Within r2SCAN+rVV10, As$_3$Au$_3$Ba$_2$Ra$_4$ [#164] is found to have a formation energy of -1.0 eV/atom.
I$_3$In [#59] was studied in r2SCAN+rVV10, where its D$_{calc}$ equals 4.76 g cm⁻³ and its atomization energy per atom equals 2.32 eV/atom. Experimentally, I3In (P21/c) has a density of 4.68 g/cm³ and a cohesive energy of 2.06 eV per atom (heats of formation).
Cs$_2$F$_6$Hf [#164] was studied in G₀W₀@r2SCAN, before the exciton, where its calculated G₀W₀ quasiparticle gap (excitonic effects neglected) equals 11.83 eV.
B$_4$BeN$_2$O$_4$ [#21] was studied in HSE06 hybrid DFT, where its calculated band gap equals 6.9 eV.
CsPRb$_2$ [#225] was studied in r2SCAN+rVV10, where its net magnetic moment μ equals 0.0 μB per atom.
Within r2SCAN meta-GGA, Hf$_3$Se [#160] is found to have a formation energy of -0.6 eV/atom.
B$_2$CsO$_6$Ta [#31] was studied in r2SCAN meta-GGA, where its net magnetic moment μ equals 0.0 μB per atom.
Rb2Au2P2Se6 [C2/m] was studied in HSE06 hybrid DFT, where its calculated band gap equals 1.9 eV. Experimentally, it has a band gap of 1.95 eV (powder, 295 K, diffuse reflectance absorption edge).